Calculated properties

AgCrZrS4 (Cm) by DFT (r2SCAN) => volume 20.3 Å³ per atom
La₄RuPt (C2/c, no. 15) by DFT (r2SCAN) => volume 30.7 Å³ per atom
CaAg₂As₂ (I4/mmm, no. 139) by DFT (r2SCAN) => volume 21.1 Å³ per atom
CsOs(PO₄)₂ (P3̄, no. 147) by DFT (r2SCAN) => volume 15.7 Å³ per atom
C24H22CuN4O4 (P-1) by r2SCAN+rVV10 => volume 9.2 Å³ per atom
AgMgHg₂F₈ (P1̄, no. 2) by DFT (r2SCAN) => volume 13.7 Å³ per atom
Rb₅K₃H₈ (R3̄m, no. 166) by r2SCAN+rVV10 => volume 24.7 Å³ per atom
NbNi4 (Imma) by DFT (r2SCAN) => volume 11.8 Å³ per atom
Ca₃PdAu₃ (C2/m, no. 12) by DFT (r2SCAN) => volume 23.6 Å³ per atom
C6H6N4O4 (P-1) by r2SCAN+rVV10 => volume 8.8 Å³ per atom [experimental value: volume = 9.46 Å³/atom (295 K, diffraction)]
YPaV₂O₈ (I4̄m2, no. 119) by DFT (r2SCAN) => volume 13.5 Å³ per atom
Y5CuAu4 (P4/mmm) by DFT (r2SCAN) => volume 22.6 Å³ per atom
RbRhPuS3 (P21/m) by r2SCAN+rVV10 => volume 26.1 Å³ per atom
ZnInCl₅ (C2/c, no. 15) by r2SCAN+rVV10 => volume 26.1 Å³ per atom
FrEuBr₃ (Cmcm, no. 63) by r2SCAN+rVV10 => volume 38.1 Å³ per atom
Yb₃Rh₄Ge₁₃ (Pm3̄n, no. 223) by DFT (r2SCAN) => volume 18.0 Å³ per atom